Computed values

phonons at Γ and the response to a field (r2SCAN) run on tetragonal BeCu2GeSe4 (I-4), temperature: 600, bands: hse06, carriers: electrons, doping: 19 finished: static dielectric constant used in AMSET = 12.3, effective polar optical phonon energy = 34 meV
AMSET without the carriers' screening of phonons (r2SCAN's bands fitted to HSE06's, with spin-orbit coupling) run on monoclinic CsPN2 (C2/c) finished: μ_p at 600 K from AMSET = 0.0 cm2/V·s, AMSET-calculated p-type power factor maximized over carrier concentration at 600 K = 2.3 μW/(cm K²), p-type Seebeck coefficient S (10¹⁹ cm⁻³, 600 K, AMSET) = 566 μV/K, figure of merit zT at 600 K and optimal hole doping, using an assumed value of κ_l = 0.13, AMSET-calculated p-type mobility at 600 K along the axis with the second-highest mobility = 0.0 cm2/V·s, polar optical phonon scattering rate of holes in the pure crystal at 600 K = 1587.4 per ps
r2SCAN+rVV10 run on trigonal NiLaCl (P-3m1) finished: volume per atom = 25 Å^3/atom
r2SCAN meta-GGA run on Li2Ta3N5 (C2/m) finished: ρ_calc = 10.49 g/cm3, signed distance to the hull of all other phases (positive above) = 20 meV atom⁻¹, crystal binding energy relative to isolated atoms = 6.39 eV/atom, DOS at the Fermi level = 0.15 per eV per atom
r2SCAN meta-GGA run on Y5Al2Te2 (Cmce) finished: enthalpy of formation = -1.0 eV/atom
r2SCAN+rVV10 run on rhombohedral Sc2C3N6 (R-3c) finished: net magnetization = 0.0 μB per atom
r2SCAN meta-GGA run on Zr3NbC (C2/m) finished: enthalpy of formation = -0.3 eV/atom
HSE06 hybrid DFT run on monoclinic Pb2TiO9As2 (C2/c) finished: net magnetization = 0.0 μB per atom
HSE06 hybrid DFT run on Ba2CrNbO6 (R-3m) finished: computed minimum direct band gap = 4.10 eV
HSE06 hybrid DFT run on monoclinic Nb3LaO9 (P21/m) finished: enthalpy of formation = -2.9 eV/atom
DD-RSH-CAM with spin-orbit coupling run on rhombohedral SbSiTe3 (R-3) finished: computed VBM–CBM gap = 0.9 eV [measured: band gap 0.6 eV (powder, optical absorption edge)]
r2SCANh run on Rb3Nb(O2)4 (I-42m) finished: volume per atom = 17 Å^3/atom
r2SCAN meta-GGA run on hexagonal Bi2OsSc6 (P-62m) finished: volume per atom = 23 Å^3/atom
r2SCAN meta-GGA run on CaZn2Ge2 (I4/mmm), (001) surface finished: work function = 3.4 eV
r2SCAN meta-GGA run on alpha-GaN finished: volume per atom = 11 Å^3/atom [measured: volume 11.52 Å³/atom (diffraction)]
r2SCAN meta-GGA run on Ti3NbIn2C2 (P3m1) finished: modulus of rigidity (G) = 106 GPa, Young's modulus E = 257 GPa
r2SCAN+rVV10 run on In4Sb3P (P-43m) finished: enthalpy of formation = -0.2 eV/atom
r2SCAN+rVV10 run on orthorhombic InS finished: volume per atom = 24 Å^3/atom [measured: volume 23.29 Å³/atom (diffraction)]
r2SCAN meta-GGA run on tetragonal PbBe2SiP4(001) surface (I-4) (remark: may be polar) finished: surface energy σ = 1.0 J/m²
HSE06 hybrid DFT run on spinel In5CuS8 finished: volume per atom = 22 Å^3/atom
HSE06 hybrid DFT run on cubic perovskite SnSrO3 finished: computed VBM–CBM gap = 3.1 eV [measured: SnSrO3 (perovskite, Pnma): optical gap 4.06 eV]
an index that was given by hand run on tetragonal NiHf4As (I422), gap: HSE06 (remark: with an index that was given by hand) finished: mask-induced best-focus difference between two pitches = 11.4 nm, thickness needed to block 193 nm light to OD 3 = 62 nm, photomask dense-line image contrast = 94.0 %, refractive index n of the film at 193 nm = 1.19, k (film, λ = 193 nm) = 1.81
r2SCAN meta-GGA run on Ba2SrZn2P4 (C2/m) finished: ρ_calc = 4.59 g/cm3, signed distance to the hull of all other phases (positive above) = 4 meV atom⁻¹, crystal binding energy relative to isolated atoms = 3.51 eV/atom
HSE06 hybrid DFT run on raspite (WPbO4) (P21/c) finished: computed minimum direct band gap = 3.92 eV [measured: optical gap 3.75 eV (6 K, exciton band from reflectance with Kramers-Kronig analysis)]